Within PBE, rhombohedral KNbO3 (R3m) is found to have a lattice parameter a of 5.735 Å and a unit cell dimension c of 7.060 Å.
The point defect S_{P} in In3NPAs (P3m1) (1/4 substitution) was studied in PBEsol, where its lattice parameter a equals 3.989 Å, its unit cell dimension c equals 9.940 Å, its mean dopant-site bond length (CN = 4) equals 2.595 Å and its per-atom volume change ΔV/V_0 equals 0.371 %.
The point defect Al_{Ge} (site 1 of 3) in ordered Ge1.5Si1.5N4 (Cc) (1/6 substitution) was studied in PBE, where its lattice parameter a equals 8.108 Å, its length of lattice vector b equals 13.99 Å, its unit cell dimension c equals 5.794 Å, its mean dopant-site bond length (CN = 4) equals 1.857 Å and its per-atom volume change ΔV/V_0 equals 0.264 %.
TiSi2 (C2/c) was studied in PBEsol, where its lattice parameter a equals 3.520 Å, its length of lattice vector b equals 13.36 Å and its unit cell dimension c equals 3.563 Å.
Within PBE, the point defect Mn_{Cu} in Mg2AgCuSb2 (R3m) (1/4 substitution) is found to have a lattice parameter a of 4.542 Å, a unit cell dimension c of 22.29 Å, a mean dopant-site bond length (CN = 8) of 2.754 Å and a per-atom volume change ΔV/V_0 of 0.529 %.
The point defect Al_{Si} (site 1 of 4) in ordered Zr0.25Ti0.75Si (Pm) (6.25% Al substitution) was studied in PBEsol, where its lattice parameter a equals 5.073 Å, its length of lattice vector b equals 3.668 Å, its unit cell dimension c equals 6.609 Å, its mean dopant-site bond length (CN = 9) equals 2.643 Å and its per-atom volume change ΔV/V_0 equals 0.790 %.
Within r2SCAN, Zr substituting for Nb in NbRh (P4/mmm) (1 in 16) is found to have a lattice parameter a of 2.869 Å, a unit cell dimension c of 3.829 Å, a mean dopant-site bond length (CN = 12) of 2.862 Å and a per-atom volume change ΔV/V_0 of 0.785 %.
Within r2SCAN, SnSi5Ge6 (Pm) is found to have a lattice parameter a of 6.914 Å, a length of lattice vector b of 3.985 Å and a unit cell dimension c of 9.761 Å.
Measurements on CaF2 (Fm-3m) find a = 5.463 Å (cubic, 300 K). fluorite CaF2 was studied in LDA, where its lattice parameter a equals 5.325 Å.
Ni substituting for Co (13-fold site) in Fe5Co4Pt (P4/mmm) (25% Ni) was studied in PBEsol, where its lattice parameter a equals 2.709 Å, its unit cell dimension c equals 15.61 Å, its mean dopant-site bond length (CN = 13) equals 2.588 Å and its per-atom volume change ΔV/V_0 equals 0.067 %.
Within r2SCAN, VSiC2 (P3m1) is found to have a lattice parameter a of 3.114 Å and a unit cell dimension c of 10.38 Å.
In the lab, LaRh3B (Pm-3m) shows a = 4.256 Å (diffraction). Within r2SCAN, LaRh3B (Pm-3m) is found to have a lattice parameter a of 4.258 Å.